Crystal  Space group  System  Functional  Remark  Result  measured
the reaction CH3NCH* → CH3N* + CH* on Si/Ti-terminated C54-TiSi2(131) (axes a < b < c)  -  -  r²SCAN+rVV10//rev-vdW-DF2  the same calculation in rev-vdW-DF2 missed its lab check; the surface itself rearranges  activation energy from the adsorbed reactant 1.18 eV  -
•Si≡(Ge,O,Si) dangling bond near the interface of the HfO2/SiO2/Si0.5Ge0.5(001) stack with the Si0.5Ge0.5 strained to Si  -  0.7 Å into the Si0.5Ge0.5 from interface 1, the upper (001) face of Si0.5Ge0.5 against SiO2, total charge 0, reaction: Si• + H2O → Si-OH + H  HSE06  one path at one site in one model; the molecule starts bonded to another atom; the released atom ends up bonded, not free; the products have a lower arrangement; not checked against measurements  energy change of the reaction (products minus reactants) 1.21 eV  -
a-HfO2 (6.7 OH/nm²)  -  reaction [C4H9O3P]H* + MoCl5 → [C4H9O3P]MoCl4* + HCl at a full inhibitor layer of butylphosphonic acid (bound by BuPO3H2 + OH* → PC4H10O3* + H2O; 3.3 per nm²), less one molecule per cell,, 1.19 nm² surface unit cell  HSE06-D3(BJ)//r²SCAN+rVV10  not checked against measurements; from a constrained structure, not a true saddle; one patch of a glass that a learned potential made; the true top may be higher  apparent activation energy relative to the separated reactants 0.31 eV; activation energy from the adsorbed state 1.84 eV  -
unsupported (101) nanosheet comprising 8 cationic layers of orthorhombic Pca21-Hf0.5Zr0.5O2  -  polar axis c, Hf and Zr in alternate planes, in-plane lattice relaxed, with areas as cut, with 1 × (OH⁻ added on the positive face and H⁺ added on the negative face) per 37 Å² cell  r²SCAN+rVV10  not checked against measurements  layer-resolved ECoN, cation layer 1 from the positive (P+) polar surface 5.3; layer-resolved ECoN, cation layer 2 from the positive (P+) polar surface 6.9; layer-resolved ECoN, cation layer 3 from the positive (P+) polar surface 6.9; layer-resolved ECoN, cation layer 4 from the positive (P+) polar surface 6.7; layer-resolved ECoN, cation layer 5 from the positive (P+) polar surface 6.8; layer-resolved ECoN, cation layer 6 from the positive (P+) polar surface 6.8  -
gas-phase dissociation Ti(NH2)3(NMe2)⁺ → Ti(NH2)2(NMe2) + NH2⁺  -  -  ωB97M-V//ωB97X-D3(BJ)  not checked against measurements  D(0 K) 7.53 eV  -
the reactant complex of the gas-phase silylation MoCl4 + SiH2Cl2 → Mo(SiHCl2)Cl3 + HCl  -  triplet  ωB97X-D3(BJ)  -  H-Cl bond distance (bond that forms during the reaction) 3.11 Å; Mayer bond order of the H–Cl bond formed in the reaction 0.00  -
Sb adatom on free-standing 1H-MoSe2 monolayer with a Mo monovacancy  -  -  rev-vdW-DF2 on r²SCAN+rVV10 geometries  the same calculation in r2SCAN+rVV10 missed its lab check  binding energy at the global-minimum site with respect to the free atom, positive if bound 4.10 eV; lowest-energy-site energy with respect to an adatom on the pristine monolayer -3.75 eV  -
substoichiometric polar Pca2_1 Hf0.75Zr0.25O2 with uncompensated oxygen vacancies occupying 3.12% of the O sublattice  -  no applied stress, Hf24Zr8O62 quasirandom supercell (one configuration), homogeneous reversal via polar-spacer layer interchange  r2SCAN  not checked against measurements; an electronic state is unsure  energy difference between the reversed and initial states at fixed dopant positions 16.4 meV per formula unit; spontaneous polarization Ps (half the switched charge along c) 52.4 μC cm⁻²  -
amorphous indium gallium zinc oxide with an atomic ratio of In:Ga:Zn = 3:1:1  -  O atom (neighbours In at 2.05 Å (which has 6 O), In at 2.07 Å (5 O), In at 2.09 Å (6 O)), quenched, defect-free, sample ID 2, 1 eV broadening applied, energy calibrant: measured ZnO peak  r²SCAN with a full core hole  such values missed their lab check; a learned potential made the glass  E_onset (O K-edge, σ = 0.25 Mb) 531.38 eV; center of gravity of the O K-edge absorption from 528 to 548 eV 538.61 eV; O K-edge XANES peak energy (peak 1 of 3) 533.0 eV; E_peak (O K-edge XAS, 2nd of 3 peaks) 535.6 eV; oxygen K-edge NEXAFS peak position (3rd peak out of 3) 538.0 eV  -
isolated slab with 8 metal-atom layers built from bulk P21/c ZrO2 in the (110) orientation  -  with 1 adsorbed NH3 per face in a 39 Å² surface unit cell  LDA on r²SCAN+rVV10 geometries  not checked against measurements; sensitive to the arrangement of H  abs(E_vac(top face) − E_vac(bottom face)) 0.00 eV  -
amorphous InZnO_x (In/Zn = 5/1)  -  O atom (of a hydroxyl; neighbours Zn at 2.06 Å (which has 4 O), In at 2.23 Å (6 O), In at 2.28 Å (5 O); H at 0.982 Å; 0.98 Å from the defect) at interstitial H (charge +1; as a hydroxyl; nearest metals In at 2.4 Å, Zn at 2.5 Å, In at 2.6 Å, Zn at 2.9 Å and In at 3.2 Å)  r2SCAN  not checked against measurements; a learned potential made the glass; without the cell's charged background, about 0.2 eV higher per unit of positive charge; with the core hole its sign may differ  initial-state contribution to the O 1s binding energy shift from the average over O atoms in the defect-free film 1.08 eV; ΔEB(O 1s, initial state) with respect to the same site in the defect-free cell 1.19 eV  -
clean Cu(111) surface after uptake of 18.2 Br atoms/nm²  -  reaction Br(g) → Br(surface), surface unit cell of 0.66 nm²  RPBE//r²SCAN+rVV10  r2SCAN+rVV10 missed its lab check; a rebuilt layer, which a real surface needn't reach  mean reaction energy between zero coverage and this coverage -1.62 eV  -
free pair of neutral strontium and silver atoms  -  sign convention: + for a positive Ag end, state: lowest found  scalar-relativistic r²SCAN  -  μ at 0.3 Å separation 0.76 D; μ at 0.35 Å separation -0.72 D; μ at 0.4 Å separation 1.44 D; μ at 0.45 Å separation -1.87 D; μ at 0.5 Å separation -2.09 D; μ at 0.6 Å separation -4.58 D  -
pristine W(110)  -  surface W atom (bonded to 10 W, and to 2 C and Ru of the adsorbate; 0.1 Å below the adsorbate-free surface's top heavy atom) beside intact adsorbed tricarbonyl(2,3-dimethylbutadiene)ruthenium, 0.88 nm⁻² coverage  r²SCAN on r²SCAN+rVV10 geometries  at best metastable, as a reacted form is lower  Bader charge on W in the ground state 0.36 e; Bader charge of W with the core hole (hole charge included) -0.23 e  -
an isolated pair of neutral Pd and Lu atoms  -  lowest electronic state found, classical scattering by the repulsive part of the potential, by centre-of-mass energy  scalar-relativistic ωB97M-V  not checked against measurements  momentum-transport cross section for collisions at 100 eV 4.81 Å²; momentum-transport cross section for collisions at 300 eV 3.21 Å²; momentum-transport cross section for collisions at 1000 eV 1.91 Å²; momentum-transport cross section for collisions at 3000 eV 1.08 Å²  -
diamond cubic Si  Fd-3m  osmium interstitial defect (Os_i), lowest-energy configuration for each charge state  r2SCAN  one charge would lose its carrier to a band  transition level ε(0/−) measured from the VBM 0.81 eV; pressure dependence of the (0/-1) level above EV, d(ET − EV)/dP -16 meV/GPa; rate of change with pressure of EC − ET for the (0/-1) level -1 meV/GPa  Si (Fd-3m): defect level below the conduction band 0.22 eV (for Os, acceptor, interstitial (uncertain))
reaction HfFCl3⁺(g) → HfFCl2(g) + Cl⁺(g)  -  -  ωB97M-V//ωB97X-D3(BJ)  not checked against measurements  D(0 K) 6.75 eV  -
wurtzite GaN  P63mc  interstitial Ir, net spin 0 μB at charge +3 and 1 μB at charge +2, in a metastable form at charge +2  HSE06  one charge is never the lowest (negative U)  generalised configuration coordinate offset ΔQ between the +3 and +2 charge states 3.06 amu^½ Å; largest atom displacement on changing charge state, +3/+2 0.24 Å  -
Mo(NMe2)4 adsorbed on α-cristobalite SiO2(101) with 4.9 single silanols per nm²  -  coverage 0.61 per nm², intact  HSE06-D3//r²SCAN+rVV10  the same calculation in r2SCAN+rVV10 missed its lab check  adsorbate binding energy Eb (more negative = stronger binding) -0.98 eV  -
reaction SiC* → C* + Si* on Si-terminated tetragonal WSi2(112)  -  -  harmonic transition-state theory on rev-vdW-DF2  this method missed its lab check on barriers; the surface itself rearranges  log10 k_fwd (s⁻¹) at 200 °C 1.6; log10 k_fwd (s⁻¹) at 300 °C 3.5; log10 k_fwd (s⁻¹) at 400 °C 4.9; common logarithm of the rate constant of the back reaction in s⁻¹ per site, at 300 °C and unit coverages 9.6  -
amorphous indium gallium zinc oxide with an atomic ratio of In:Ga:Zn = 3:2:1  -  O atom (bonded to 1 In, 2 Ga and 1 Zn; 3.78 Å from the defect) at an O vacancy holding two H (charge 0; as two H on metals; the missing O was bonded to 2 In and 1 Zn; nearest metals In at 2.0 Å, Zn at 2.3 Å, In at 2.4 Å, Ga at 2.8 Å and Ga at 3.4 Å)  LAK on r²SCAN geometries  such values missed their lab check; a learned potential made the glass  ¹⁷O QCC (C_Q) 3.23 MHz  -
Li2AgIn  F-43m  -  PBEsol  -  unit cell dimension a 6.484 Å  a = 6.572 Å (diffraction)
TiAl3  I4/mmm  tin replacing aluminum (SnAl), lowest of the nonequivalent sites, elemental-reference or zero-vacancy-energy bounds for the rich limits, equilibrium with other compounds disregarded  RPBE on r²SCAN geometries  not checked against measurements  Sn impurity formation energy in the Ti-rich limit, referenced to bulk Sn -0.10 eV; Sn impurity formation energy in the Al-rich limit, referenced to bulk Sn 0.42 eV  -
amorphous GaZnO_x (Ga/Zn = 5/1)  -  Ga atom (bonded to 4 O; 3.60 Å from the defect) at interstitial H (charge +1; as a hydroxyl; nearest metals Ga at 2.3 Å, Ga at 2.4 Å, Ga at 2.5 Å, Ga at 2.5 Å and Ga at 3.1 Å)  HSE06 on r²SCAN geometries  such values missed their lab check; a learned potential made the glass  C_Q (e²qQ/h) of ⁷¹Ga -14.7 MHz  -
aqueous C6H5O⁻  -  singlet; ligand, in any protonation state: phenolate  B3LYP-D4/C-PCM with no outer waters  -  largest harmonic vibrational wave number ν̃ 3185 cm⁻¹  -
amorphous InGaO_x (In/Ga = 2/1)  -  In atom (with a share of the trapped electrons; neighbours O at 2.08, 2.13, 2.19, 2.29 and 2.42 Å; nearest metal In at 3.03 Å; 2.13 Å from the defect) at an O vacancy (charge 0; the missing O was bonded to 4 In; nearest metals In at 1.9 Å, In at 2.1 Å, In at 2.2 Å, In at 2.6 Å and In at 3.6 Å)  LAK ΔSCF on r²SCAN geometries  not checked against measurements; a learned potential made the glass; it may ionize in a larger cell  XPS chemical shift ΔEb of the In 3d level relative to its mean in the defect-free film -0.48 eV  -
the gas-phase ligand exchange Co(CH2CHCH2)(CO)3 + Si2H6 → CoH(CO)3 + CH2CHCH2SiH2SiH3  -  -  ωB97M-V//ωB97X-D3(BJ)  not checked against measurements  ΔH of reaction at 298 K 64.8 kJ mol⁻¹; reaction Gibbs free energy (T = 100 °C, p = 1 bar) 48.6 kJ mol⁻¹; reaction Gibbs free energy (T = 200 °C, p = 1 bar) 44.5 kJ mol⁻¹; reaction Gibbs free energy (T = 300 °C, p = 1 bar) 40.5 kJ mol⁻¹; reaction Gibbs free energy (T = 400 °C, p = 1 bar) 36.4 kJ mol⁻¹  -
gas-phase adduct of ScBr3 with N2H4 preceding protonolysis to Sc(NH2NH)Br2 and HBr  -  spin-zero state  ωB97M-V//ωB97X-D3(BJ)  not checked against measurements  ΔH_298 with respect to the isolated reactants -161.0 kJ mol⁻¹  -
the aqueous cleavage of the Ge-Si bond of Ge(SiH3)F2-SiH3 (a cluster model of SiGe) by OH⁻  -  3 further explicit waters, etchant at 1 mol/L, associative path  PBE0-D3(BJ)/SMD//B3LYP-D4  this method missed its lab check; no saddle was found, so a constrained structure stands in for it  Gibbs free energy of the first transition state (Ge-O bond formation) relative to the separated reactants at 25 °C 34.7 kJ mol⁻¹  -
amorphous Si3N4 surface with 4.3 NH2 nm⁻² and 4.3 NH nm⁻²  -  reaction N-[C3H7Cl2Si]* + Ru(EtCp)2 → N-Ru(EtCp)* + [C3H7Cl2Si]EtCp (Ru(EtCp)2 = bis(ethylcyclopentadienyl)ruthenium) at a full inhibitor layer of trichloro(propyl)silane (bound by Si(nPr)Cl3 + H* → SiC3H7Cl2* + HCl; 2.6 per nm²), 1.16 nm² surface unit cell  rev-vdW-DF2//r²SCAN+rVV10  not checked against measurements; from a constrained structure, not a true saddle; its edge-sharing tetrahedra may be unusually reactive; one patch of a glass that a learned potential made; the slab has a lower form  apparent activation energy relative to the separated reactants 5.37 eV; activation energy from the adsorbed state 6.18 eV  -
Rh  Fm-3m  in shear on (111) along [11-2], other stresses relaxed  r2SCAN  -  E_strain at shear strain γ = 17.5% 131.4 meV/atom  -
pair of bare Mo(110) and, as its reference, amorphous SiO2 with 4.1 OH/nm²  -  initial uptake of MoCl5 after the inhibitor trimethoxy(phenyl)silane (100 Pa; a full layer wherever it stays), precursor partial pressure 10 Pa  transition-state theory on rev-vdW-DF2//r²SCAN+rVV10 (no better than guessing on published processes)  this method missed its lab check on sticking probabilities; first steps on ideal surfaces, not a film's selectivity; one patch of a glass that a learned potential made; the slab has a lower form; this approach missed its lab check on selectivity; uptake on Mo(110) may be too high; uptake on SiO2 may be too low  log10 of the uptake rate ratio of Mo(110) to SiO2 at 250 °C 2.0; log10 of the uptake rate ratio of Mo(110) to SiO2 at 400 °C 2.5; log10 of the uptake rate ratio of Mo(110) to SiO2 at 550 °C 2.8  -